Simulation summary

Q: What does r2SCAN give for a rhombohedral NbV2C2(01-18) slab [R-3m, no. 166]?
A: The vacuum work function is 3.77 eV.

Task: estimate the r2SCAN+U result for trigonal MnO2 [P-31m, no. 162].
Answer: V/N 9.0 Å^3/atom
Measurements on MnO2 (P42/mnm) find a volume of 9.25 Å³/atom (diffraction).